At the GGA-PBEsol level, Ta3Al2C3Si2 (space group R3m) shows a mean atomic volume of 12.7 A^3/atom.

At the GGA-PBEsol level, WP (space group I41md, #109) (remark: without LO-TO splitting) shows an ω_max(Γ) of 450 cm^-1.

According to PW91, CoLaSrO4 (space group Cmcm, #63) (remark: doubtful) has a mean atomic volume of 13.2 A^3/atom.

At the GGA-PBEsol level, GaInPAs (space group P3m1, #156) (at 1 GPa) shows a change in cell volume of -1.467 %.

According to HSE06@PBE, Zn2SSe (space group Cm, #8) (+1% biaxial strain in the (100) plane, other dimensions held) has a calculated band-gap energy of 2.68 eV.

As measured, HfGeO4 (I41/a) has a volume of 10.34 Å³/atom (diffraction). At the revPBE level, HfGeO4 (space group P-4m2, #115) shows a mean atomic volume of 11.1 A^3/atom.

At the r2SCAN+rVV10 level, SnSiS4 (space group P-4m2, #115) shows a formation energy from the elements of -0.58 eV atom⁻¹.

At the GGA-PBEsol level, Ga3SbN4 (space group P-43m, #215) shows a mean atomic volume of 13.0 A^3/atom.

At the MACE-MPA-0 (machine-learned potential) level, SnZrSrPbO6 (space group P4/mmm, #123) shows a mean atomic volume of 14.4 A^3/atom.

At the PET-OMat-S (machine-learned potential) level, CdInAlO4 (space group Imma) (+2.4% biaxial strain in the (001) plane, other dimensions held) shows an energy difference ΔE with respect to the unstrained lattice of 12.39 meV/atom and a mean in-plane normal stress in the tension-positive convention of 6.270 GPa.

At the GGA-PBEsol level, Hf2Si2PI (space group P4mm, #99) (+1% uniaxial strain along [001]) shows a mean atomic volume of 18.8 A^3/atom.

According to r2SCAN meta-GGA, W3Ta3C5 (space group Cm, #8) (on the lattice of Hf3W3C5) has a density of states within about 0.4 eV of the Fermi energy of 0.373 states/eV per atom.